First-principles data

PET-MAD-S 1.6 (machine-learned potential) gives Cu1 Zr2 (C2/m) (pressure: 2.5 GPa) an atomic volume of 19.0 Å3/atom. Measurements on Cu1 Zr2 (I4/mmm) at ambient pressure find a volume of 19.33 Å³/atom (diffraction).
HSE03 gives Ge2 Ir1 Ni2 Pd1 (P4mm) an atomic volume of 13.2 Å3/atom.
HISS+SOC predicts that B6 Nb2 W1 (R-3m) has an atomic volume of 8.9 Å3/atom.
GFN1-xTB (tight binding) predicts that copper has an atomic volume of 14.0 Å3/atom. Experimentally, it has a volume of 11.81 Å³/atom (diffraction).
PET-OMat-S (machine-learned potential) gives Al1 Mo3 Nb3 Ni1 (Pmm2) an atomic volume of 16.0 Å3/atom.
r2SCAN predicts that In2Al3GaAs4Sb2 (Cm) has an atomic volume of 26.7 Å3/atom.
vdW-DF2 predicts that Al2 Ga1 N1 P2 (Imm2) (pressure: 4.5 GPa) has an atomic volume of 17.2 Å3/atom.
r2SCAN gives Y3CuZrS7 (P63mc) an atomic volume of 21.6 Å3/atom.
PBEsol gives B3 Ca5 F1 O9 (Cm) (pressure: 2 GPa) an atomic volume of 12.2 Å3/atom. In experiments on B3 Ca5 F1 O9 (Cm) at ambient pressure, the volume is 12.59 Å³/atom (diffraction).
PET-MAD-S 1.6+D3(BJ) (machine-learned potential) predicts that BTeF (R3m) has an atomic volume of 19.5 Å3/atom.
PET-OMAD-S (machine-learned potential) predicts that Al1 Ta1 Zn2 (P4/mmm) has an atomic volume of 14.7 Å3/atom.
LDA predicts that B2 Nb1 V1 (Amm2) has an atomic volume of 9.9 Å3/atom.
rVV10 predicts that Se1 Te1 W1 (Pm) has an atomic volume of 24.4 Å3/atom.
HSE06+D3(BJ) predicts that Zr3PtSe8 (P-3m1) has an atomic volume of 22.7 Å3/atom.
PBEsol predicts that Ag2 Ba1 S2 Se1 Sr1 (Cm) (pressure: 1 GPa) has an atomic volume of 25.3 Å3/atom.
PBEsol predicts that Ag2 Al4 Cu1 Ir1 (P3m1) (-0.8% uniaxial strain parallel to [11-20]) has an atomic volume of 15.5 Å3/atom.
r2SCAN predicts that Mo5 Ti1 (P2/m) has an atomic volume of 15.6 Å3/atom.
MACE-MPA-0 (machine-learned potential) predicts that C3 Si2 Ti1 (P3m1) (pressure: 10 GPa) has an atomic volume of 10.9 Å3/atom.
PET-OMat-S (machine-learned potential) predicts that Ba2 Ca1 Cl6 (P-62m) has an atomic volume of 27.5 Å3/atom.
optB86b-vdW gives In2Al3As2Sb3 (R3m) (-4.5% biaxial strain in the (0001) plane) an atomic volume of 27.6 Å3/atom.
r2SCAN gives Ca2 N4 Se1 Sr6 (R3m) (ε_biax = -0.8% in the (0001) plane) an atomic volume of 26.5 Å3/atom.
r2SCAN predicts that ordered PbSi0.25Ge0.75 (R3m) has an atomic volume of 30.1 Å3/atom.
PBEsol predicts that K2AcAlSe4 (P2/m) has an atomic volume of 28.9 Å3/atom.
WC predicts that In5As4Sb (R3m) has an atomic volume of 30.0 Å3/atom.